Computed values

| formula | symmetry | system | method | result | observed |
|---|---|---|---|---|---|
| HgF | I4/mmm, #139 | - | B1WC | calculated direct band gap 3.579 eV | - |
| ordered Mg0.8Zn0.2Te | R3m, #160 | - | DFT-LDA | calculated direct band gap 1.529 eV | - |
| Na3LiH4S4 | P1, #1 | lattice fixed to that of Na3LiH4Se4 | EV93 | calculated direct band gap 3.795 eV | - |
| InAl4P5 | R3m | +0.5% biaxial strain in the (0001) plane | WC | calculated direct band gap 1.902 eV | - |
| LuAgOS | Cmme, #67 | - | AM05 | calculated direct band gap 1.341 eV | - |
| NaAg3HfS4 | P-43m, #215 | - | HSE06 hybrid DFT | calculated direct band gap 2.964 eV | - |
| SrAg2PbCl6 | R-3 | at 3 GPa | GW (G0W0 from PBE) | calculated direct band gap 4.998 eV | - |
| AgAlS2 | P3m1, #156 | - | DFT-LDA | calculated direct band gap 1.931 eV | AgAlS2 (I-42d): band gap = 3.13 eV (single crystal, room-temperature gap) |
| AgGaGeSeS3 | P1, #1 | lattice fixed to that of NaGaGeSeS3 | DFT-LDA | calculated direct band gap 1.373 eV | - |
| ZnTe | P6_422, #181 | (11-20) plane strained biaxially by +1.2% | HSE06 hybrid DFT | calculated direct band gap 1.272 eV; elastic strain energy 2.356 meV atom⁻¹; mean in-plane normal stress in the tension-positive convention 1.191 GPa | unstrained ZnTe (F-43m): band gap = 2.28 eV (298 K) |
| Cu2CdSiSe4 | I-42m, #121 | - | HLE17 | calculated direct band gap 1.150 eV | - |
| Ga3AlSb4 | Amm2 | +2.4% uniaxial strain along [001], other dimensions held | mBJ | calculated direct band gap 0.713 eV | - |
| CdZn3W4O16 | P2 | +1% biaxial strain in the (100) plane | HISS | calculated direct band gap 5.261 eV | - |
| NaBa2TlI6 | R3, #146 | - | HISS | calculated direct band gap 4.790 eV | - |
| Cu2ZnSnSe4 | I-42m | - | HSE06 hybrid DFT | calculated direct band gap 0.617 eV | Cu2ZnSnSe4 (tetragonal (kesterite or stannite), I-4): band gap = 0.95 eV (300 K, spectroscopic ellipsometry) |
| Hf2N2S | P-3m1, #164 | at 4 GPa | HSE06 hybrid DFT | calculated direct band gap 3.050 eV | - |
| NaCdPO4 | I-4, #82 | - | DSH | calculated direct band gap 8.185 eV | - |
| LiTaOsGe | F-43m | - | HSE06 hybrid DFT | calculated direct band gap 2.253 eV | - |
| BeHgZn2S4 | R3m, #160 | under uniaxial strain of +1.5% in the [1-100] direction | DD-RSH-CAM | calculated direct band gap 2.453 eV | - |
| AlB3N4 | P-4m2 | - | GW (G0W0 from HSE06) | calculated direct band gap 5.391 eV | - |
| In2GaAlSb4 | Pm | - | HSEsol | calculated direct band gap 0.359 eV | - |
| NaAg3ZrSe4 | P-43m, #215 | (111) plane strained biaxially by -2% | TASK | calculated direct band gap 2.896 eV | - |
| Fr2CuAgTiS4 | C222, #21 | under uniaxial strain of +1% in the [010] direction | HSE06 hybrid DFT | calculated direct band gap 3.138 eV | - |
| TiSiC2 | P-4m2, #115 | under uniaxial strain of +0.8% in the [100] direction | N12-SX | calculated direct band gap 1.796 eV | - |
| ordered Mg0.5Cd0.5Se | R3m, #160 | -3.6% strain along [0001], no Poisson relaxation | B3LYP | calculated direct band gap 2.721 eV | - |
| MoO3-II | P2_1/m, #11 | +4.5% (001) biaxial strain, out-of-plane dimension fixed | HSE06 hybrid DFT | calculated direct band gap 4.549 eV | MoO3 (orthorhombic alpha-MoO3, Pnma): smallest direct gap = 3.2 eV (nanostructure, diffuse reflectance spectroscopy) |
| AgAlSe2 | P3m1, #156 | under uniaxial strain of +0.75% in the [1-100] direction | evGW0@r2SCAN | calculated direct band gap 2.212 eV | unstrained AgAlSe2 (I-42d): band gap = 2.55 eV |
| LiAgTe | F-43m, #216 | - | DFT (PBEsol) | calculated direct band gap 0.679 eV | - |
| Mg3S2Se | Immm, #71 | - | OFR2 | calculated direct band gap 2.609 eV | - |
| Li3AuCl4 | R3m, #160 | - | r2SCAN50+SOC | calculated direct band gap 5.865 eV | - |
| ordered In0.5Ga0.5P | P3m1, #156 | under uniaxial strain of -0.75% in the [1-100] direction | HSE06 hybrid DFT | calculated direct band gap 1.477 eV | unstrained In0.5Ga0.5P (alloy, F-43m): band gap = 1.9 eV (295 K) |
| SrThF6 | Fm-3m, #225 | - | HISS | calculated direct band gap 9.667 eV; G_VRH 16.95 GPa; polycrystalline Young's modulus (Hill) 45.38 GPa; elastic stiffness coefficient c11 124.3 GPa; elastic stiffness coefficient c12 8.12 GPa; elastic stiffness coefficient c44 4.90 GPa | - |